Experimentally, InN (Fm-3m) has a bulk modulus of 170 GPa. When rock-salt indium nitride in Fm-3m is calculated with r²SCAN, the bulk modulus B0 is 186 GPa.
When MgSc5Ni6 in Immm is calculated with PET-OMat-S (machine-learned potential), the bulk modulus B0 is 101 GPa.
We ran r²SCAN on Tl2Zn3Se6 in R3 and found that its bulk modulus B0 is 42 GPa.
We ran GGA-PBEsol on GaCuMn in P-6m2 and found that its bulk modulus B0 is 133 GPa.
We ran r²SCAN on CoFe2B2 in P4/mbm (remark: doubtful) and found that its bulk modulus B0 is 241 GPa.
When InAl3N4 in Amm2 is calculated with GGA-PBEsol, the bulk modulus B0 is 171 GPa.
When Bi2Ag2Ba in P2_1/m is calculated with PET-OMat-S (machine-learned potential), the bulk modulus B0 is 42 GPa.
When CrW2MoTa2N6 in C2/m is calculated with PET-OMat-S (machine-learned potential), the bulk modulus B0 is 344 GPa.
We ran PET-OMAD-S+D3(BJ) (machine-learned potential) on SnHfS4 in Pmc2_1 and found that its bulk modulus B0 is 46 GPa.
When Ba2CaPbSe4 in P2/m is calculated with r²SCAN, the bulk modulus B0 is 44 GPa.
When Ru2SrO6 in P6_3/mcm is calculated with MACE-MPA-0 (machine-learned potential), the bulk modulus B0 is 79 GPa.
When ZnCs2Cl4F in P4/mmm is calculated with SevenNet-l3i5 (machine-learned potential), the bulk modulus B0 is 14 GPa.
We ran HSE on CuLa3 in Pnma and found that its bulk modulus B0 is 32 GPa.
We ran GGA-PBEsol on Pt3IrSc2 in R-3m and found that its bulk modulus B0 is 210 GPa.
We ran GGA-PBEsol on Ge2SbTe4 in C2/m and found that its bulk modulus B0 is 38 GPa.
When Ni2MoSi2 in P4/mbm is calculated with MACE-MPA-0 (machine-learned potential), the bulk modulus B0 is 263 GPa.
We ran GGA-PBEsol on Ba2HgSbBi in Cmc21 and found that its bulk modulus B0 is 30 GPa.
We ran CHGNet 0.3.0 (machine-learned potential) on Y6AsPSb4 in Cmmm and found that its bulk modulus B0 is 50 GPa.
We ran SevenNet-0+D3(BJ) (machine-learned potential) on PbLaO2Cl in P2_1/m and found that its bulk modulus B0 is 39 GPa.
We ran MACE-MPA-0 (machine-learned potential) on GaCuSTe in Cc and found that its bulk modulus B0 is 54 GPa.
When Fe3Pt2Ni7 in P-4m2 is calculated with EAM (force field), the bulk modulus B0 is 179 GPa.
We ran PET-OMat-S (machine-learned potential) on Ga2AlCd3As3Se3 in Cm and found that its bulk modulus B0 is 51 GPa.
When Bi3Cs3S3TeSe2 in Cm is calculated with GGA-PBEsol, the bulk modulus B0 is 35 GPa.
Measurements on Ti3AlC (Pm-3m) find a bulk modulus of 140.4 GPa (powder). When Ti3AlC in Pm-3m is calculated with GGA-PBEsol, the bulk modulus B0 is 164 GPa.
When Mg2Y2Cu in Ibam is calculated with PET-OMat-S (machine-learned potential), the bulk modulus B0 is 43 GPa.
We ran EAM (force field) on CuPdNi3 in Cmcm and found that its bulk modulus B0 is 140 GPa.
We ran PET-OMat-S (machine-learned potential) on InCuPt2 in P4/mmm and found that its bulk modulus B0 is 166 GPa.
When NiFeHf6 in I4/mmm is calculated with GGA-PBEsol, the bulk modulus B0 is 132 GPa.
When LaIrGeN in P4/nmm is calculated with GGA-PBEsol, the bulk modulus B0 is 157 GPa.
We ran GGA-PBEsol on Ga3AlNi2Y2 in Cm and found that its bulk modulus B0 is 101 GPa.
When Sn2GaZr5 in I4/mcm is calculated with SevenNet-l3i5 (machine-learned potential), the bulk modulus B0 is 101 GPa.
We ran SevenNet-0 (machine-learned potential) on W6Mo2Ta in Imm2 and found that its bulk modulus B0 is 268 GPa.